Simulation summary

Calculations on CPb$_3$ in P$\bar{4}$m2, No. 115 with DFT (r2SCAN) (remark: doubtful: it includes the strain energy of another functional's geometry) yield a formation energy from the elements of 0.8 eV per atom.

Calculations on dhcp aluminum (+3% biaxial strain in the (0001) plane) with DFT (PBEsol) yield a V/N of 17 Å³ per atom. When unstrained Al (Fm-3m) is measured, the volume is 16.60 Å³/atom (diffraction).

Calculations on MgCdIn$_4$O$_8$ in F$\bar{4}$3m, No. 216 with DFT (PBEsol) (remark: doubtful) yield a m$_h$* (harmonic average over directions) of 8.607 m_e.

Calculations on MnCoF$_4$ in Cmm2, No. 35 with DFT (PBE) yield a magnetization M of 0.0 Bohr magnetons per atom.

With DFT (PBE), we obtain for GeCSe$_4$ in Cc, No. 9 a calculated minimum direct band gap of 1.202 eV.

With GW (G0W0@PBE), we obtain for alpha-LiAlO2 in R-3m (+1.5% biaxial strain in the (0001) plane, other dimensions held) a calculated bandgap of 8.8 eV.

With HSE06@PBE, we obtain for SnSi$_5$C$_6$ in R3, No. 146 a calculated bandgap of 3.3 eV.

With PET-OMat-S (machine-learned potential), we obtain for Na$_6$ZnSn$_2$ in C2/m, No. 12 (+3.6% biaxial strain in the (010) plane) a V/N of 31 Å³ per atom. In experiments on unstrained Na6ZnSn2 (C2/m), the volume is 28.26 Å³/atom (293 K, diffraction).

Calculations on Ta$_4$VCN$_4$ in Cm, No. 8 (+1.5% uniaxial strain along [001]) with DFT (PBE) yield a DOS within ~0.2 eV of E$_F$ of 0.399 states/eV per atom, a strain energy of 3.194 meV atom⁻¹ and a uniaxial stress σ (positive in tension) of 6.844 GPa.

With DFT (LDA), we obtain for rhombohedral bismuth a bulk modulus B of 43 GPa. Experiment gives Bi (R-3m) a bulk modulus of 32 GPa (298 K).

With DFT (r2SCAN), we obtain for YSc2Ga2N5 in R3m a m$_h$* (harmonic average over directions) of 0.554 m_e.

With DFT (PBEsol), we obtain for TiZrO$_4$ in Pc, No. 7 a V/N of 11 Å³ per atom.

With PET-OMAD-S (machine-learned potential), we obtain for Ti$_5$Te$_2$Se$_2$ in C2/m, No. 12 (-3.6% biaxial strain in the (100) plane, other dimensions held) a strain energy of 29.78 meV atom⁻¹ and a mean in-plane stress (negative in compression) of -7.766 GPa.

Calculations on cuprous oxide in Pn$\bar{3}$m, No. 224 (-3% uniaxial strain along [111]) with GW (G0W0@PBE) yield a calculated bandgap of 1.2 eV. In the lab, unstrained Cu2O (Pn-3m) shows a band gap of 2.2 eV (direct).

With vdW-DF-cx, we obtain for Mg$_2$Mn$_3$AlSe$_8$ in R$\bar{3}$m, No. 166 a DOS within ~0.4 eV of E$_F$ of 0.382 states/eV per atom, a spin polarisation near the Fermi level of 59.50 % and a maximum local spin moment of 3.750 Bohr magnetons.

With PBE+U, we obtain for FeB$_2$O$_4$ in C2/c, No. 15 a calculated E$_g$ sampled on the k-grid (possibly larger than the full-zone gap, set to 0 when less than 0.1 eV) of 3.71 eV.

Calculations on cubic lanthanum gallate (at 2 GPa) with MACE-MPA-0 (machine-learned potential) yield a V/N of 12 Å³ per atom. Measurements on LaGaO3 (Pnma) at ambient pressure find a volume of 11.78 Å³/atom (diffraction).

With DFT (PBE), we obtain for In$_2$AlGaO$_6$ in R3, No. 146 (+1.2% biaxial strain in the (0001) plane) a calculated bandgap of 1.7 eV.

With PET-OMat-S (machine-learned potential), we obtain for HfMo$_2$N$_3$ in C2/m, No. 12 a formation energy from the elements of -0.8 eV per atom.

Calculations on FeCu$_2$PtNi$_4$ in P4mm, No. 99 with DFT (PBE) yield a V/N of 12 Å³ per atom.

Calculations on SnGeO$_4$ in Cmmm, No. 65 (+1.5% uniaxial strain along [010], other dimensions held) with rigid-ion Morse (force field) (remark: without LO-TO splitting) yield a highest phonon wavenumber at q = 0 (without LO–TO splitting) of 896 1/cm.

Calculations on GaAlN$_2$ in Cm, No. 8 with DFT (r2SCAN) (remark: doubtful: it includes the strain energy of another functional's geometry) yield a formation energy from the elements of -1.2 eV per atom.

With DFT (r2SCAN), we obtain for Nb$_2$CN in P4/mmm, No. 123 (+1.5% uniaxial strain along [100]) a unit-cell edge length c of 4.439 Å, a density of 7.953 g cm⁻³, an average distance from each atom to its closest neighbor of 2.219 Å, a shortest N nearest-neighbour distance of 2.219 Å, a longest N–neighbour distance in the first coordination sphere of 2.232 Å and a mean ε$_{trans}$ of -0.394 %.

With DFT (LDA), we obtain for ReSTe in P$\bar{3}$m1, No. 164 a calculated bandgap of 0.0 eV.